DFT results

Crystal	Symmetry	Method	Remark	Mean atomic volume [A^3/atom]	experiment
Hf3ZrCl8	Cm	LDA	-	19.8	-
CaLaGaS4	No. 11	r²SCAN	-	23.6	-
CaTaPd6	No. 123	MACE-MPA-0 (machine-learned potential)	-	16.6	-
Mg2Cd3Hg3Se2Te6	P1	PBEsol	doubtful: it relaxed to a cell whose proportions differ from the given one's by over 8%	32.6	-
AlVO3	No. 12	SevenNet-0 (machine-learned potential)	-	10.0	-
RbCl2	No. 139	r²SCAN	-	35.3	-
Ta2VMn3	P63/mmc	PBEsol	-	13.2	-
KIrTeSe	No. 12	PBEsol	-	25.0	-
TaO2 (tantalum dioxide)	No. 14	r²SCAN	-	11.7	TaO2 (I41/a): volume 11.31 Å³/atom (diffraction)
Nb2V2C3	No. 12	PET-MAD-S 1.6 (machine-learned potential)	-	11.3	-
Cu2HfSe2Te	No. 12	r²SCAN	-	23.1	-
Sc4NiPt3Pd4Zn2Cd2	No. 42	r²SCAN	-	16.2	-